According to SevenNet-0 (machine-learned potential), the (100) surface of Ag2HgGeSe4 (I-42m) (8.8 Å film) has an E_surf of 0.28 J m-2.
According to r²SCAN, the (001) surface of K2Pd3Te4 (Fmmm) (13.5 Å film) has an ionization potential (IP) of 3.67 eV.
At the GGA-PBEsol level, Fe replacing Ni (site 2 of 3) in Hf2PdNi3Al2 (P-4m2) (1 of 12 replaced) shows an electronic density of states near the Fermi level (within about 0.4 eV) of 0.633 states/eV per atom.
At the GGA-PBEsol level, Mn replacing Mg in orthorhombic MgSiN2 (1 of 8 replaced) shows a calculated largest eigenvalue gap in the neighborhood of the Fermi level of 1.970 eV and a calculated energy of the lowest unoccupied state relative to the highest occupied state of 1.970 eV. As measured, undoped MgSiN2 (wurtzite-type superstructure, orthorhombic, Pna21) has a band gap of 5.6 eV (powder, X-ray absorption and emission spectroscopy).
According to rev-vdW-DF2, a sheet of Bi4Sb2S2Te7 (remark: doubtful) has an electron affinity of 4.79 eV.
According to GGA-PBEsol, Ir replacing Pt (site 3 of 3) in Th3Pt4 (R-3) (dopant: Ir, 6.25%) has an electronic density of states near the Fermi level (within about 0.4 eV) of 0.659 states/eV per atom.
According to r²SCAN+SOC, a neutral Hg-on-Tl antisite defect in HgTl2F2 (I4/mmm) (supercell size: 25 atoms, reference: pure elements) has an E_form of 1.59 eV.
At the GGA-PBEsol level, Te replacing Sb (next to 4 Ga) in InGa4As2Sb3 (I-4m2) (1 of 15 replaced) (remark: doubtful) shows a substitution energy of -0.18 eV.
At the r²SCAN+SOC level, Sr2AuCu (P2_1/m) shows an electronic density of states near the Fermi level (within about 0.2 eV) of 0.537 states/eV per atom.
According to r²SCAN, neutral H at an interstitial site in WC-type ZrSe (P-6m2) (54-site supercell) has a maximum host-atom displacement Δr_max of 0.038 Å.
According to optB88-vdW, TiVO4 (P2_12_12_1) has a calculated band gap of 0.00 eV.
According to r²SCAN+SOC, Mo replacing Ti in TiIr3 (P6_3/mmc) (1 of 6 replaced) has an electronic density of states near the Fermi level (within about 0.4 eV) of 0.714 states/eV per atom.
At the r²SCAN+SOC level, LaCu2P2 (I4/mmm) shows a calculated band gap of 0.00 eV.
At the GGA-PBEsol level, the (10-10) Mo2GaC MAX phase surface (P6_3/mmc) (thickness t = 10.5 Å) shows a work function of 4.12 eV.
At the r²SCAN+D3(BJ)-ATM level, the (11-20) Cu6Al surface (R-3m) (thickness t = 3.9 Å) (remark: doubtful: it includes the strain energy of another functional's geometry) shows an E_surf of 1.92 J m-2.
According to MS2, LiSnBr3 (P2_1/m) (remark: doubtful: it includes the strain energy of another functional's geometry) has a ΔHf of -1.15 eV per atom.
According to r²SCAN, the (100) Cs2SnCl4Br2 surface (I4/mmm) (thickness t = 7.5 Å) has a calculated smallest valence-to-conduction band gap at the same k-point of 2.898 eV.
According to HSE, the (100) In8Al surface (I4/mmm) (thickness t = 10.1 Å) has a calculated band gap of 0.00 eV.
According to SCAN+rVV10, ordered CdS0.25Se0.75 (Amm2) has a ΔHf of -0.69 eV per atom.
At the GGA-PBEsol level, Ta2Mo3Fe (R-3m) shows an average volume per atom of 15.7 Å3/atom.
According to PBEsol+DMFT, Sr2FeNbO6 (P2_1/c) (remark: not the ground state) has a maximum dynamically screened moment of a d shell in the paramagnetic state of 4.676 Bohr magnetons and an instantaneous d-shell moment (maximum over sites) of 4.707 Bohr magnetons.
At the N12 level, Ti2Sn3SSe9 (P1) shows an electronic density of states near the Fermi level (within about 0.4 eV) of 0.408 states/eV per atom.
At the GGA-PBEsol level, Ba replacing K in Cs2KRhF6 (Fm-3m) (1 of 4 replaced) shows a substitution energy of -1.03 eV.
At the PBEsol+D3(BJ) level, the (001) Ga4SiO8 surface (C2/m) (thickness t = 15.1 Å) shows an electron affinity of 5.44 eV.
At the vdW-DF3-opt1 level, a neutral Si vacancy in Cu2SiTe4 (I-42m) (supercell size: 35 atoms, reference: pure elements) (remark: doubtful: it includes the strain energy of another functional's geometry) shows an E_form of 1.36 eV.
At the HSEsol level, the (010) Pd3Sb2 surface (Ibam) (thickness t = 21.7 Å) shows a work function of 4.64 eV.
According to LDA, the (11-20) CuGeAsS surface (R3m) (thickness t = 7.6 Å) (remark: doubtful: it includes the strain energy of another functional's geometry) has an E_surf of 0.80 J m-2.
According to r²SCAN, Hf replacing Y in LaYRu2Zn (Cm) (1 of 6 replaced) has a lattice constant a of 9.348 Å, a cell parameter along the b axis of 5.717 Å, a cell length c of 4.301 Å, a mean distance between the dopant and its 15 nearest neighbours of 3.224 Å and a ΔV_atom/V_atom of -1.135 %.
According to GGA-PBEsol, the (100) EuFCl surface (P4/nmm) (thickness t = 4.0 Å) has a magnetization M of 2.33 μ_B/atom.
According to mBEEF, Hg replacing Ag in Mg4PdAg2 (R-3m) (1 of 8 replaced) has an electronic density of states near the Fermi level (within about 0.4 eV) of 0.309 states/eV per atom.
At the GGA-PBEsol level, a neutral Ca-on-Al antisite defect (site 1 of 5) in Ca2AgAl7 (P4mm) (40-site supercell) shows an electronic density of states near the Fermi level (within about 0.4 eV) of 0.317 states/eV per atom.
According to SOGGA11, a neutral Co-on-Cr antisite defect in Cr3Co (Pm-3n) (supercell of 32 atoms, under chromium-rich conditions) (remark: doubtful: it includes the strain energy of another functional's geometry) has an E_form of -0.29 eV.